{"formula": "Hf2Zr2CN2", "sg": "R3m, #160", "case": "(0001) in-plane biaxial strain of +0.75%", "xc": "DFT-PBEsol", "unit cell dimension a [angstrom]": 3.239, "c-axis lattice parameter [angstrom]": 31.59, "crystal density [g/cc]": 10.06, "average distance from each atom to its closest neighbor [angstrom]": 2.258, "shortest N–X distance (X in the first shell) [angstrom]": 2.236, "d_max from N to its first coordination shell [angstrom]": 2.320}
{"formula": "barium bismuth niobium oxide Ba2BiNbO6", "sg": "P4/mmm, #123", "case": "at a pressure of 12 GPa", "xc": "DFT-PBE", "volume per atom [Å^3/atom]": 14.8}
{"formula": "InB7N8", "sg": "Amm2", "xc": "DFT (LDA)", "average electron effective mass [m_e]": 0.60}
{"formula": "tetragonal perovskite PTO", "case": "at a pressure of 4 GPa", "xc": "DFT-PBE", "unit cell dimension a [angstrom]": 3.896, "crystal density [g/cc]": 7.927, "average distance from each atom to its closest neighbor [angstrom]": 2.010, "shortest Ti–X distance (X in the first shell) [angstrom]": 1.783, "d_max from Ti to its first coordination shell [angstrom]": 1.783, "dilatation ΔV/V [%]": -9.650, "experimental value": "PbTiO3 (macedonite, tetragonal perovskite, P4mm) at ambient pressure: density = 7.82 g/cm³; PbTiO3 (tetragonal perovskite, P4mm) at ambient pressure: a = 3.902, c = 4.156 Å (single crystal, 298 K, neutron diffraction)"}
{"formula": "B1 silver chloride", "case": "+1.5% strain applied along the [110] axis", "xc": "GFN1-xTB (tight binding)", "energy difference ΔE with respect to the unstrained lattice [meV per atom]": 0.150, "uniaxial stress σ (positive in tension) [GPa]": 0.157}
{"formula": "calcium tin lead chloride CaSnPbCl6", "sg": "P312, #149", "xc": "PET-OMat-S (machine-learned potential)", "second-order elastic constant C44 [GPa]": 15.74, "isotropic Poisson ratio (VRH)": 0.329, "longitudinal wave velocity of the polycrystalline aggregate [km s⁻¹]": 3.519, "polycrystalline shear wave velocity [km s⁻¹]": 1.777, "Debye temperature Θ_D from the average sound velocity [K]": 188.9}
{"formula": "W3MoS7Se", "sg": "P3m1", "case": "+2% biaxial strain in the (0001) plane", "xc": "MACE-MPA-0+D3(BJ) (machine-learned potential)", "volume per atom [Å^3/atom]": 18.8}
{"formula": "ZnAl2ZrN4", "sg": "Pm", "case": "at 6 GPa", "xc": "GLLB-SC", "average electron effective mass [m_e]": 0.38}
{"formula": "Hf2TiCN2", "sg": "I4mm, #107", "xc": "DFT-PBE", "electronic density of states near the Fermi level (within about 0.2 eV) [states/eV per atom]": 0.315}
{"formula": "ordered Al0.5Ga0.5N", "sg": "P4/mmm, #123", "xc": "DFT-PBEsol", "lowest optical phonon frequency at Γ (imaginary shown as negative) [cm⁻¹]": 223.4, "average high-frequency dielectric constant": 6.497, "experimental value": "Al0.5Ga0.5N (alloy, P63mc): electronic permittivity = 4.4 (film, in the basal plane, infrared ellipsometry)"}
{"formula": "tantalum niobium nitride TaNbN", "sg": "Cm, #8", "case": "ε = +1.6% along [100], all other strain components zero", "xc": "MACE-MPA-0 (machine-learned potential)", "energy difference ΔE with respect to the unstrained lattice [meV per atom]": 4.428, "uniaxial stress σ (positive in tension) [GPa]": 6.388}
{"formula": "hafnium tin oxide HfSnO4", "sg": "Cmmm, #65", "xc": "TASK", "theoretical VBM–CBM gap [eV]": 3.66}
{"formula": "Nd2S2Te", "sg": "P-3m1", "xc": "DFT-r2SCAN", "remark": "doubtful: the cell isn't fully relaxed", "highest spin magnetic moment among all atomic sites [μ_B]": 2.717}
{"formula": "Be2Cd2Se3Te", "sg": "Pmm2, #25", "xc": "DFT-PBE", "volume per atom [Å^3/atom]": 24.4}
{"formula": "intermetallic RuIr2Co2", "sg": "I4/mmm, #139", "xc": "DFT-PBEsol", "crystal density [g/cc]": 15.98, "average distance from each atom to its closest neighbor [angstrom]": 2.538, "unit cell dimension a [angstrom]": 2.655, "c-axis lattice parameter [angstrom]": 17.79, "mean distance between the iridium site and the 12 closest atoms [angstrom]": 2.637}
{"formula": "tin tungsten oxide SnWO5", "sg": "I4mm, #107", "case": "at a pressure of 10 GPa", "xc": "DFT-PBEsol", "dilatation ΔV/V [%]": -8.748}
{"formula": "W2NbGeSi5", "sg": "Cm, #8", "xc": "DFT-PBE", "ΔE_f [eV atom⁻¹]": -0.32}
{"formula": "ZrS2", "sg": "P21/c", "xc": "GFN1-xTB (tight binding)", "theoretical lowest direct bandgap [eV]": 0.756}
{"formula": "alpha-germanium selenide", "sg": "Pnma, #62", "case": "(100) in-plane biaxial strain of -2%", "xc": "DFT (LDA)", "volume per atom [Å^3/atom]": 20.9, "experimental value": "unstrained GeSe (Pnma): volume = 22.57 Å³/atom (diffraction)"}
{"formula": "intermetallic FeMn2Pt", "sg": "Pmmm, #47", "xc": "PET-OMat-S (machine-learned potential)", "remark": "not the ground state", "volume per atom [Å^3/atom]": 11.9}
{"formula": "WFe", "sg": "Cmmm", "xc": "PBE+rVV10L", "electronic density of states near the Fermi level (within about 0.4 eV) [states/eV per atom]": 0.802, "highest spin magnetic moment among all atomic sites [μ_B]": 1.938}
{"formula": "CaF2-type nickel disilicide", "case": "under +1.8% shear between [001] and [110]", "xc": "DFT-PBEsol", "average distance from each atom to its closest neighbor [angstrom]": 2.324, "shortest Si–X distance (X in the first shell) [angstrom]": 2.324, "d_max from Si to its first coordination shell [angstrom]": 2.344}
{"formula": "Ti3SiO8", "sg": "C2/m, #12", "case": "+1.6% (001) biaxial strain, out-of-plane dimension fixed", "xc": "GFN1-xTB (tight binding)", "hole effective mass (harmonic mean over directions) [m_e]": 0.967, "energy difference ΔE with respect to the unstrained lattice [meV per atom]": 5.904, "mean in-plane stress σ_∥ (positive = tensile) [GPa]": 6.426}
{"formula": "lead silicide Pb3Si", "sg": "R3m, #160", "xc": "MACE-MPA-0 (machine-learned potential)", "remark": "without LO-TO splitting", "maximum zone-center phonon frequency (no LO-TO splitting) [cm⁻¹]": 259}